How well do first-principles methods describe Y3Au7Sn3 (P63/m)?

Volume: calculated: r2SCAN 21.26 Å³/atom | lab: 20.77 Å³/atom (293 K, diffraction)